Simulation summary

We ran PBEsol on CaF2 (Fm-3m) (remark: without LO-TO splitting) and found that its maximum zone-center phonon frequency (no LO-TO splitting) is 320 cm⁻¹. Experiment gives it a highest zone-centre phonon of 323 cm⁻¹ (fluorite, single crystal, 300 K, Raman spectroscopy).
We ran GW (G0W0 from PBEsol) on antifluorite sodium selenide (Fm3̄m) (at p = 2 GPa) and found that its calculated smallest direct gap is 3.892 eV.
When layered LCO is calculated with PBEsol, the lattice constant a is 2.815 Å, the c-axis lattice parameter is 13.82 Å, the crystal density is 5.143 g/cm^3, the average distance from each atom to its closest neighbor is 1.952 Å and the average distance d_avg from Li to the 6 nearest atoms is 2.083 Å. Measurements on it find a = 2.816, c = 14.08 Å (HT-LCO, layered) and a density of 5.16 g/cm³ (α-NaFeO2 type).
When zinc-blende gallium(III) phosphide (at p = 2 GPa) is calculated with WC, the average electron effective mass is 0.31 m0. In the lab, GaP (F-43m) shows an electron mass of 0.25 m_e (n-type, cyclotron mass, B along [100], pulsed-field cyclotron resonance).